compound	space group	system	method	remark	result	lab value
Nb$_{2}$Ta$_{2}$Sr$_{2}$Ba$_{3}$O$_{15}$	P3m1	-	SevenNet-l3i5+D3(BJ) (machine-learned potential)	doubtful: the cell and its end members may not have kept one structure	mixing energy relative to Ba$_{5}$Ta$_{2}$Nb$_{2}$O$_{15}$ and Sr$_{5}$Ta$_{2}$Nb$_{2}$O$_{15}$ in the P$\bar{3}$m1 structure 8.684 meV/atom	-
Pb$_{6}$Sn$_{2}$Se$_{5}$Te$_{2}$S	Pm	-	r²SCAN	doubtful: it includes the strain energy of another functional's geometry	mixing energy relative to Sn$_{2}$Pb$_{6}$Se$_{5}$Te$_{3}$ and Sn$_{2}$Pb$_{6}$Se$_{5}$S$_{3}$ in the Pm structure 11.20 meV/atom	-
δ′-NbN	P6$_{3}$/mmc	-	LDA	-	E$_{form}$ -1.57 eV/atom	NbN (phase not stated): formation enthalpy = -237.7 kJ/mol (298 K)
SnHfSe$_{4}$	-	2D form	r2SCAN+rVV10	-	WF 6.11 eV	-
Hf$_{3}$CN$_{2}$	P$\bar{3}$m1	O substitutional on N, substituted fraction x = 1/8	GGA-PBEsol	-	DOS within ~0.4 eV of E$_{F}$ 0.264 states/eV per atom	-
Pd$_{4}$Si$_{3}$Ge	Pm	-	GGA-PBEsol	-	mean atomic volume 14.9 A^3/atom	-
MgGeN2	P3m1	-	GGA-PBE	-	second-order elastic constant C$_{44}$ 54.70 GPa	-
Li	Im-3m	(110) surface, 12.1 Å film	GGA-PBE	-	mean nearest-neighbour distance 2.910 Å; film thickness t from the outermost nuclear positions 9.482 Å; minimum distance between any two atoms 2.898 Å	-
SiO$_{2}$	Pna2$_{1}$	-	SevenNet-l3i5 (machine-learned potential)	-	mean atomic volume 15.6 A^3/atom	SiO2 (P3221): volume = 12.55 Å³/atom (diffraction)
Si$_{3}$Ge$_{3}$N$_{8}$	Pm	C substitutional on N (site 5 of 8), 12.5% C substitution	PBE0@PBE	doubtful	computed max. energy gap near E$_{F}$ 2.104 eV	-
(11$\bar{2}$0)-oriented AlGaN$_{2}$ surface	P3m1	thickness t = 6.2 Å	LDA	-	mean nearest-neighbour distance 1.833 Å; film thickness t from the outermost nuclear positions 4.777 Å; minimum distance between any two atoms 1.770 Å	-
Sn$_{2}$CuAu	-	film with its surfaces parallel to the (010) planes, approximately 11 Å in thickness, {0001}-oriented in the parent hexagonal frame, indium in place of the outermost tin	r²SCAN	doubtful	DOS within ~0.2 eV of E$_{F}$ 0.520 states/eV per atom	-